DFT results

r²SCAN+rVV10 predicts that Cl2SSn2 in No. 11 has an E_hull of 80 meV/atom, an energy of cohesion of 3.39 eV/atom, a theoretical density of 4.10 g cm⁻³ and a ΔEf with SOC of -0.850 eV/atom.
DFT-r2SCAN gives Sr2Ga3Ge in Pmm2 an atomic volume of 25 Å^3/atom.
DFT-r2SCAN predicts that Np2O7Rb2Sr in No. 139 has an enthalpy of formation of -3.0 eV/atom.
r²SCAN + SOC predicts that In2Se5Sn in No. 1 has a valence-band spin-splitting energy of 20 meV, a linear-in-k valence-band spin-splitting parameter of 0.25 eV Å, a spin splitting ΔCB of 0.00 meV and a coefficient α of the linear-in-k spin splitting in the conduction band of 0.12 eV Å.
DFT-r2SCAN predicts that IrPt4Rh3 in No. 12 has a Fermi-level density of states g(EF) in the presence of SOC of 1.38 per eV per atom and a SOC-corrected cohesive energy of 5.33 eV/atom.
DFT-r2SCAN gives NaBa2TcH6 in Fm-3m a bulk elastic modulus of 53 GPa.
r²SCAN+U+rVV10 gives I6KRb2V in No. 148 an E_hull of 42 meV/atom, a theoretical density of 4.02 g cm⁻³ and a ΔEf with SOC of -1.209 eV/atom.
DFT-r2SCAN gives Ba6CuIr in No. 148 a fractional change in magnetic moment per fractional change in volume of -0.87 and an inverse volume compressibility of 12.1 GPa.
DFT-r2SCAN gives Fe4GeMn2Si in No. 166 a net spin moment of 0.0 μ_B/atom.
r²SCAN+rVV10 predicts that Br4CaYb in No. 65 has an electron band mass of 0.62 m_e.
DFT-r2SCAN gives Ga2Mo in No. 63 a mean atoms-in-molecules (AIM) charge on Mo of 0.19 e and a mean atoms-in-molecules (AIM) charge on Ga of -0.10 e.
DFT-r2SCAN gives AgPt2Sn in No. 123 a spectral width of the indefinite-permittivity range of 0.00 eV and a mean interband ε″ (800–2500 nm) of 15.
DFT-r2SCAN predicts that Pt3AuB in C2/m has a worst-axis resistivity scaling figure of merit ρ0 × λ of 15.0 ×10⁻¹⁶ Ω m².
r²SCAN+rVV10 gives KAgMgCl4 in P21/m a m*_DOS (electrons) of 0.46 m_e, a Nc at room temperature of 7.7e+18 per cm³, an energy separation to the next conduction band of 1.20 eV, an effective hole mass of 8.2 m_e, a hole density-of-states effective mass of 8.9 m_e and a valence band effective density of states Nv at room temperature of 6.6e+20 per cm³.
DFT-r2SCAN gives Ga4Ir3Rh in No. 123 an electron occupation of the 4d subshell per rhodium atom of 8.4, a normalized first moment of the occupied Rh 4d projected density of states about EF of -3.33 eV, an electron occupation of the 5d subshell per iridium atom of 8.1, a normalized first moment of the occupied Ir 5d projected density of states about EF of -3.71 eV, an electron occupation of the 4s subshell per gallium atom of 1.0 and a normalized first moment of the occupied Ga 4s projected density of states about EF of -8.69 eV.
r²SCAN+U+rVV10 gives Br5CuTl in No. 15 a net spin moment of 0.0 μ_B/atom.
Measurements on Ca2NiO6W (P21/c) find an ordered moment of 1.94 μB (for Ni, 10 K, neutron powder diffraction). DFT-HSE06 gives double perovskite Ca2NiO6W a maximum magnitude of the atomic-sphere moment μ(Ni) of 1.72 μB.
r²SCAN+rVV10 predicts that FeMnSb6 in No. 12 has an EFG tensor eigenvalue Vzz for Mn of 0.60 ×10²¹ V/m², a quadrupole asymmetry parameter for manganese of 0.85, an abs(CQ) for Mn of 4.78 MHz, a highest Mn NQR frequency of 1.29 MHz, an EFG tensor eigenvalue Vzz for Fe of -1.27 ×10²¹ V/m² and a quadrupole asymmetry parameter for iron of 0.89.
DFT-r2SCAN gives VPt2Zn in P4/mmm an atomic volume of 14 Å^3/atom.
DFT-r2SCAN gives AlRh5Zn2 in No. 139 an atomic volume of 14 Å^3/atom.
r²SCAN+rVV10 gives BrCl3CuFr2 in No. 107 an atomic volume of 32 Å^3/atom.
DFT-r2SCAN predicts that Ge2Mo in No. 180 has an EFG tensor eigenvalue Vzz for Mo of -0.32 ×10²¹ V/m², a quadrupole asymmetry parameter for molybdenum of 0.79, an abs(CQ) for Mo of 0.170 MHz, a highest Mo NQR frequency of 0.047 MHz, an EFG tensor eigenvalue Vzz for Ge of -6.08 ×10²¹ V/m² and a quadrupole asymmetry parameter for germanium of 0.86.
DFT-HSE06 predicts that CsF2PuS in No. 63 has a theoretical minimum direct energy gap of 1.04 eV.
r²SCAN+rVV10 shifted to the HSE06 gap predicts that Ba2LaS6U in No. 14 has a zero-frequency electronic refractive index of 2.32, an ε_inf of 5.38, an index of refraction at 589 nm of 2.45, a long-wavelength refractive-index anisotropy of 0.016, a refractive-index anisotropy at 589 nm of 0.020 and a photon energy at which the direct absorption coefficient reaches 1 μm⁻¹ of 3.31 eV.